Computed values

Crystal  Space group  Case  Method  Remark  Highest-frequency Γ mode without LO–TO splitting [cm⁻¹]  experimental value
MgZr2Au  P4mm  -  PET-MAD-S 1.6 (machine-learned potential)  without LO-TO splitting  229  -
YSc3Al4Ge4  Cm  -  DFT (r2SCAN)  without LO-TO splitting  351  -
fluorite-type AuIn2  -  +1.6% uniaxial deformation along [111]  PBEsol+SOC  without LO-TO splitting  123  -
Ag4Se3  I41/amd  -  DFT (r2SCAN)  without LO-TO splitting  248  -
Mg5CdS2Se2Te2  P1  -  PET-OMAD-S (machine-learned potential)  without LO-TO splitting  331  -
CsAgC2  P4/mmm  -  DFT (PBEsol)  without LO-TO splitting  1974  CsAgC2 (P42/mmc): highest zone-centre phonon 1965 cm⁻¹ (powder, Raman)
CsRbCa2Sb2  P4mm  -  BLYP  without LO-TO splitting  175  -
cubic cadmium sulfide  F-43m  +1.5% shear, axes [110] and [001]  DFT (PBEsol)  without LO-TO splitting  233  CdS (F-43m): highest zone-centre phonon 246 cm⁻¹ (film, 4.1 nm, 100 K, in situ resonant Raman)